Computed values

Formula & Space group & System & Theory & Remark & Result & experiment \\
\hline
Ge$_3$SSe$_2$ & P$\bar{3}$m1, no. 164 & - & PBEsol & - & bulk modulus B$_0$ 69 GPa & - \\
Co$_2$SiGe & P4/mmm, no. 123 & +2% uniaxial deformation along [110], cell otherwise fixed & PBEsol & - & average DOS within approximately ±0.2 eV of the Fermi level 0.800 states/eV per atom; Fermi-surface average of v$_F$ 2.927 10⁵ m/s; spin polarisation in the vicinity of the Fermi level -49.73 %; maximum atom-resolved spin moment 0.622 Bohr magnetons & - \\
ZrW2N3 & C2/m & - & PBE & - & D$_{calc}$ 12.76 g/cm3; mean nearest-neighbour distance 2.148 Å; unit-cell edge length a 13.48 Å; lattice parameter b 3.394 Å; cell length c 5.822 Å; angle β between the conventional lattice vectors a and c 101.8 degrees & - \\
platinum disulfide & - & isolated sheet & PBE & - & electron affinity χ 4.6 eV & - \\
HfTi$_3$Si$_4$ & Pmmm, no. 47 & shear strain of +6.75% between the [001] and [100] directions & PBEsol & - & average DOS within approximately ±0.2 eV of the Fermi level 0.562 states/eV per atom; elastic strain energy 32.91 meV atom⁻¹; shear stress 10.55 GPa & - \\
germanium selenide & - & isolated sheet & PBE & - & electron affinity χ 3.7 eV & - \\
ZrTi6N7 & C2/m & +0.8% biaxial strain in the (001) plane & PBEsol & - & average DOS within approximately ±0.4 eV of the Fermi level 0.404 states/eV per atom; elastic strain energy 2.168 meV atom⁻¹; average in-plane stress (tensile positive) 4.502 GPa & - \\
antimony & P6/mmm, no. 191 & pressurized to 1 GPa & PBE & - & mean atomic volume 29 Å^3/atom & Sb (R-3m) at ambient pressure: volume = 30.20 Å³/atom (diffraction) \\
CdCoF$_4$ & Cmmm, no. 65 & lattice fixed to that of MgCoF$_4$ & PBEsol & - & maximum atom-resolved spin moment 2.590 Bohr magnetons & - \\
H$_2$SiMoO$_6$ & R$\bar{3}$, no. 148 & - & HSE06 & - & calculated band gap 2.4 eV & - \\
CaSe2 & I4/mmm & +2% uniaxial strain along [001] & PBE+D3(BJ) & - & average Poisson strain 0.009 % & - \\
L12 TaIr3 & Pm-3m & - & PET-MAD-S 1.6 (machine-learned potential) & without LO-TO splitting & maximum zone-center phonon frequency (no LO-TO splitting) 169 cm-1 & - \\
BaPbHf$_2$O$_6$ & P4/mmm, no. 123 & (001) plane strained biaxially by -1.5% & PBEsol & without LO-TO splitting & maximum zone-center phonon frequency (no LO-TO splitting) 739 cm-1 & - \\
MgCd3Zn2S6 & P3m1 & +0.75% uniaxial strain along [1-100] & PBE & - & mean atomic volume 24 Å^3/atom & - \\
PbGe$_2$C & R3m, no. 160 & (11$\bar{2}$0) plane strained biaxially by -0.8% & PET-MAD-S 1.6 (machine-learned potential) & - & mean atomic volume 21 Å^3/atom & - \\
HfSSe & Cm & - & PET-OMat-S (machine-learned potential) & - & mean atomic volume 25 Å^3/atom & - \\
Pd$_6$Ge$_2$Si & P$\bar{6}$, no. 174 & (0001) plane strained biaxially by +1.5% & MACE-MPA-0 (machine-learned potential) & - & mean atomic volume 15 Å^3/atom & - \\
Ge$_2$SeS & P4/mmm, no. 123 & - & PET-OMat-S (machine-learned potential) & without LO-TO splitting & maximum zone-center phonon frequency (no LO-TO splitting) 136 cm-1 & - \\
BaSrNbZrO$_6$ & Pmmm, no. 47 & - & optB88-vdW & - & average DOS within approximately ±0.2 eV of the Fermi level 0.251 states/eV per atom & - \\
InGaN2 & P3m1 & +1.5% biaxial strain in the (0001) plane & GW (G0W0 from PBE) & - & calculated direct band gap 1.077 eV & In0.5Ga0.5N (alloy, wurtzite, P63mc): band gap = 1.75 eV (film, 295 K, optical absorption) \\
TaWSSe$_3$ & P3m1, no. 156 & (11$\bar{2}$0) plane strained biaxially by -1.2% & r2SCAN+rVV10 & - & average DOS within approximately ±0.2 eV of the Fermi level 0.406 states/eV per atom & - \\
Cd$_2$Hg$_6$S$_5$Se$_3$ & P3m1, no. 156 & - & PET-OMat-S (machine-learned potential) & - & ΔE$_f$ -0.3 eV/atom & - \\
Zn$_4$S$_2$SeTe & P3m1, no. 156 & 10% unlike-species pairs, P3m1 ordering & PBE & - & D$_{calc}$ 4.747 g/cm3; mean nearest-neighbour distance 2.424 Å; unit-cell edge length a 4.031 Å; cell length c 26.46 Å & - \\
Ga$_4$P$_2$AsSb & P$\bar{4}$2m, no. 111 & lattice fixed to that of In$_4$P$_2$AsSb & SCAN & - & calculated band gap 0.0 eV & - \\
Hf$_2$Zr$_2$CN$_3$ & Imm2, no. 44 & +2% equibiaxial strain in (010), other strain components zero & PBE & - & average DOS within approximately ±0.2 eV of the Fermi level 0.268 states/eV per atom & - \\
Zr3Cu2Zn & Fd-3m & at 9 GPa & PBEsol & - & average DOS within approximately ±0.4 eV of the Fermi level 0.934 states/eV per atom & - \\
Au & Fm-3m & +0.8% biaxial strain in the (001) plane & EAM (force field) & - & mean atomic volume 17 Å^3/atom & unstrained Au (Fm-3m): volume = 16.88 Å³/atom (293 K, diffraction) \\
ZrTiH$_2$ & Pmmm, no. 47 & (010) plane strained biaxially by -1% & PBEsol & - & average DOS within approximately ±0.2 eV of the Fermi level 0.583 states/eV per atom; Fermi-surface average of v$_F$ 2.900 10⁵ m/s; elastic strain energy 1.788 meV atom⁻¹; average in-plane stress (tensile positive) -2.271 GPa & - \\
CoAgAl$_2$ & P4/mmm, no. 123 & - & PBE & - & mean atomic volume 14 Å^3/atom & - \\
MnZnO2 & Cm & - & PBE & - & net magnetization 0.0 μB/atom & - \\
Pb3HgS4 & R-3m & - & PET-OMat-S (machine-learned potential) & - & mean atomic volume 26 Å^3/atom & - \\
La4ZnAs4O & P-43m & +3% biaxial strain in the (001) plane & SevenNet-l3i5+D3(BJ) (machine-learned potential) & - & elastic strain energy 14.43 meV atom⁻¹; average in-plane stress (tensile positive) 2.988 GPa & - \\